Calculated properties

Cd3Zn2S5, (100) film, about 8 Å thick ({110} on the underlying cubic axes), with O for the outermost S
functional: r2SCAN
CBM depth below vacuum: 4.28 eV

Hf3Fe2In (space group P4/mmm)
functional: PBEsol+DMFT
largest screened d-shell local moment in the paramagnetic phase: 0.247 μB
largest instantaneous d-shell moment m_inst: 1.678 μB
quasiparticle mass enhancement: 1.173

Ru2Mg2P(100) slab (space group P4/mbm), d_slab = 12.0 Å
functional: r²SCAN+SOC
surface energy σ: 1.93 J/m²

A15 V3Sb (space group Pm-3n), Pb substituting for Sb, 1 in 8
functional: BEEF-vdW
electronic DOS in a window of about ±0.4 eV centered on the Fermi energy: 0.944 states/eV per atom

MnCrV4(110) slab (space group P4/mmm), d_slab = 6.1 Å
functional: HSE06
computed band gap: 0.00 eV

GaZnSc2(110) slab (space group Fm-3m), d_slab = 11.7 Å
functional: HISS
E_vac − EF: 4.09 eV

Nb2TiZrN4 (space group P3m1)
functional: TM
electronic DOS in a window of about ±0.4 eV centered on the Fermi energy: 0.330 states/eV per atom

ZrRb2Br6(111) slab (space group Fm-3m), d_slab = 6.1 Å
functional: HSE06
ionization potential (IP): 7.22 eV

Al3GaAs2P2 (space group Pm)
functional: r2SCAN
crystallographic density Dx: 3.485 g/cc
average distance from each atom to its closest neighbor: 2.387 Å
a: 5.560 Å
cell parameter along the b axis: 3.940 Å
unit cell dimension c: 7.883 Å
conventional unit cell angle β: 90.02 °

SnPb4Se5(110) slab (space group C2/m), d_slab = 8.1 Å
functional: PBEsol
ionization potential (IP): 4.66 eV

AlMn2Si, film with its surfaces parallel to the (100) planes, thickness ≈ 8 Å, indices referred to the ordered cell, Ga substituted for the outermost Al
functional: r2SCAN
E_vac − EF: 4.51 eV

AlRuMo (space group I4mm)
functional: PBEsol
electronic DOS in a window of about ±0.2 eV centered on the Fermi energy: 0.512 states/eV per atom
average vF: 4.413 10⁵ m/s
arithmetic mean of the Voigt and Reuss shear moduli: 124.6 GPa
polycrystalline Young's modulus (Hill): 317.1 GPa
elastic stiffness c11: 390.7 GPa
elastic stiffness c12: 129.2 GPa

strontium chromium rhenium oxide (space group Fm-3m)
functional: r2SCAN
remark: doubtful
net magnetization: 0.10 μ_B/atom
measured: Sr2CrReO6 (Fm-3m): saturation moment per atom = 0.129 μB (film, magnetometry)

V2WRh (space group P4/mmm), (110) surface, 8.6 Å film
functional: HSE06
computed band gap: 0.00 eV

ZnPt2RhSc4(10-10) slab (space group R-3m), d_slab = 4.0 Å
functional: HSE06
computed band gap: 0.00 eV

Na4MgGe2Se6 (space group C2)
functional: HSE06
average bond length from Ge to its 4 closest atoms: 2.369 Å

Pt8Al (space group I4/mmm), (100) surface, 4.1 Å film
functional: MEAM (force field)
surface energy σ: 2.20 J/m²

In2GeS (space group I-42d), (110) surface, 4.2 Å film
functional: PET-OMAD-S (machine-learned potential)
surface energy σ: 0.42 J/m²

Ru3MnV2(101) slab (space group P4/mmm), d_slab = 5.7 Å
functional: PBEsol+DMFT
remark: not the ground state
largest screened d-shell local moment in the paramagnetic phase: 3.893 μB
largest instantaneous d-shell moment m_inst: 3.999 μB

Y4SiSeS2 (space group P2/m), Hf substituting for Y (next to 3 S, 1 Se and 2 Si), 1 in 16
functional: r2SCAN
energy of substitution: 1.72 eV

RhCaGe2 (space group C2/m)
functional: HISS
electronic DOS in a window of about ±0.4 eV centered on the Fermi energy: 0.383 states/eV per atom

Au12AgZn3 (space group P4/mmm), neutral Ag interstitial, 32-atom cell, from the pure elements
functional: AM05
remark: doubtful: it includes the strain energy of another functional's geometry
formation energy E_f: 2.76 eV

HgCd3Se2Te2 (space group Pm), neutral antisite mercury on the cadmium sublattice (site 3 of 3), 32-atom supercell, referenced to the pure elements
functional: PBEsol
formation energy E_f: 0.54 eV

Mn6Rh5Pd (space group Cmmm), (010) surface, 6.4 Å film
functional: r2SCAN
surface energy σ: 2.05 J/m²

zinc aluminate spinel, substitutional nickel on the aluminum site, 1-in-16 replacement
functional: r²SCAN+rVV10
net μ_spin per cell: 1 μB
largest single-site spin moment (m_max): 0.953 μB

PbY2Te4 (space group P-1), neutral tellurium monovacancy (4-fold site), 35-atom supercell, referenced to the pure elements
functional: HSE06
remark: doubtful: it includes the strain energy of another functional's geometry
formation energy E_f: 3.71 eV

Al11PdLa (space group P-1), neutral aluminum monovacancy (next to 10 Al), periodic cell with 26 atoms
functional: OFR2
electronic DOS in a window of about ±0.4 eV centered on the Fermi energy: 0.427 states/eV per atom

FeGeOSe (space group Pca21), sheet, 1 layer
functional: r²SCAN+rVV10
remark: not the ground state
formation energy per atom: -0.63 eV atom⁻¹

Zn2MgS2Te(010) slab (space group Imm2), d_slab = 10.2 Å
functional: HSE06
ionization potential (IP): 5.57 eV

Ga6PdNi3Ca (space group Amm2)
functional: PET-OMat-S (machine-learned potential)
bulk modulus B0: 101 GPa

1T-hafnium disulfide, substitutional copper on the hafnium site, 1-in-9 replacement
functional: optB86b-vdW+U
remark: doubtful: the moment doesn't fit the electron count, so bands are partly filled on this k-mesh
net μ_spin per cell: 0.627 μB
largest single-site spin moment (m_max): 0.154 μB

Ca2YLu3O8 (space group Cm)
functional: r2SCAN
me*: 0.75 m_0